## orthorhombic Nb$_2$SrO$_4$ in Pnma
HSE results
computed band gap: 0.00 eV

## hexagonal Cu$_4$Se$_3$(0001) surface in P6$_3$/m
r²SCAN results
surface energy: 0.30 J/m^2

## L21 AlFeCo$_2$
r²SCAN results
rms group velocity of electrons at the Fermi energy: 7.96 10⁵ m/s
plasma frequency ω$_p$ along a: 5.71 eV
plasma frequency along the b axis: 5.71 eV
ω$_p$ (E ∥ c): 5.71 eV

## RhAl2 in Fm-3m, (331) surface
r²SCAN results
E$_{vac}$ − E$_F$: 4.39 eV

## Sr2LaCuNi2Mo2O12 in P21
r²SCAN+U results
maximum on-site magnetic moment: 1.69 Bohr magnetons
μ_0M_s: 0.00 T
E(lowest non-FM order) − E(FM): -10 meV per magnetic atom

## monoclinic ZnCuGeO$_4$ in P2$_1$/c
HSE results
remark: the magnetic order is undecided
magnetization M: 0.00 μB per atom

## tetragonal Fe$_3$MnTi$_2$Ge$_2$ in P$\bar{4}$m2
r²SCAN results
remark: the magnetic order is undecided
magnetization M: 0.12 μB per atom

## cubic Zr$_3$HfC$_4$(100) surface in Pm$\bar{3}$m
r²SCAN results
remark: on the HfZrC2 side of (100)
NH$_3$ dissociation barrier starting from the gas-phase molecule at the r2SCAN level: 0.00 eV

## trigonal Hf$_2$PbO$_6$ in P321
r²SCAN results
ΔH$_f$: -2.76 eV/atom

## hexagonal OsMg$_2$Si in P6$_3$/mmc
r²SCAN results
bulk modulus K: 112 GPa

## Sb2TeSe2 in R-3m
G0W0 from r²SCAN (with r²SCAN's spin-orbit coupling added) results
computed minimum direct band gap (G0W0+SOC): 0.45 eV
computed G₀W₀+SOC gap difference E$_g$(direct) − E$_g$(fundamental): 0.00 eV

## orthorhombic Ga$_2$In$_4$O$_9$ in Cmcm
HSE results
computed minimum direct band gap: 3.05 eV
computed electronic band gap E$_g$ with SOC included: 2.98 eV
ρ$_{calc}$: 6.82 g/cm^3
E$_{hull}$ (compound itself excluded from the hull): 26 meV atom⁻¹

## tetragonal AlY$_4$LiSi$_2$ in I4/mcm
r²SCAN results
magnetization M: 0.00 μB per atom

## monoclinic Zr$_2$TeO$_7$ in P2$_1$/c
r²SCAN results
ρ$_{calc}$: 5.61 g/cm^3
E$_{hull}$ (compound itself excluded from the hull): 71 meV atom⁻¹
E$_{coh}$ per atom: 5.92 eV/atom

## tetragonal Al$_8$Nb$_3$Ti in I4/mmm
r²SCAN results
modulus of elasticity in shear: 101 GPa
tensile modulus: 242 GPa

## monoclinic Sn$_2$InNaSe$_2$S$_4$ in C2/m
HSE results
computed band gap: 2.00 eV

## monoclinic Al$_2$SrS$_4$ in C2/c
an estimate of Ce³⁺'s light (r²SCAN+U ΔSCF and a learned potential's force constants, scaled to measurement) results
predicted energy of the 5d–4f luminescence of Ce³⁺: 2.87 eV

## monoclinic ErOF in P2$_1$/c
r²SCAN results
modulus of elasticity in shear: 63 GPa
tensile modulus: 164 GPa

## rhombohedral AlSc$_3$O$_6$(21$\bar{3}$4) surface in R$\bar{3}$
r²SCAN results
surface energy: 1.51 J/m^2

## rhombohedral Ba$_2$PF(0001) surface in R$\bar{3}$m
band alignment in G0W0 (on r²SCAN's bands) results
IP (G0W0): 3.23 eV
electron affinity χ of the lowest-energy surface from G_0W_0: 1.14 eV

## tetragonal Fe$_3$CrAs$_4$ in P$\bar{4}$2m
r²SCAN results
remark: the magnetic order is undecided
maximum on-site magnetic moment: 2.89 Bohr magnetons
μ_0M_s: 0.41 T
magnitude of the spin polarization at the Fermi level: 27 %
E(lowest non-FM order) − E(FM): -49 meV per magnetic atom

## HfO in Fm-3m
HSE results
computed band gap: 0.00 eV

## Sr3LaAl8Th4O24 in R32
r²SCAN+U results
magnetization M: 0.02 μB per atom

## tetragonal Zn$_2$LiPCl$_2$ in I$\bar{4}$m2
HSE results
computed minimum direct band gap: 3.24 eV
ρ$_{calc}$: 3.05 g/cm^3
E$_{hull}$ (compound itself excluded from the hull): 20 meV atom⁻¹